Calculated properties

Sn2YCsO6 (No. 123) / DFT-PBE / volume 14.0 Å³/atom
Al3InP2As2 (No. 6) / DFT-PBE (remark: doubtful) / mean electronic relative permittivity 9.730 / long-wavelength refractive index (mean over directions) 3.119
CdZnSe2 (R3m), +3% biaxial strain in the (0001) plane / PBE+D3(BJ) / theoretical band gap 0.72 eV; vs measured: unstrained CdZnSe2 (alloy, F-43m): band gap = 2.1 eV (experimental value quoted from Adachi's 2009 compilation)
ZrTi5N6 (C2/m), +0.5% uniaxial strain along [100] / DFT-PBE / theoretical band gap 0.00 eV
B2NP (P-6m2) / PBE+D3(BJ) / formation energy 0.18 eV/atom
NbRuPb2O6 (No. 87) / DFT (LDA) (remark: doubtful: it includes the strain energy of another functional's geometry) / formation energy -1.89 eV/atom
4H-silicon, under biaxial strain of +3% in the (11-20) plane / modified Tersoff (force field) / energy relative to the unstrained cell 20.79 meV/atom / mean in-plane stress, positive in tension 4.629 GPa
Ni2La2I (No. 187), -2.25% (11-20) biaxial strain, out-of-plane dimension fixed / DFT-PBE / theoretical band gap 0.00 eV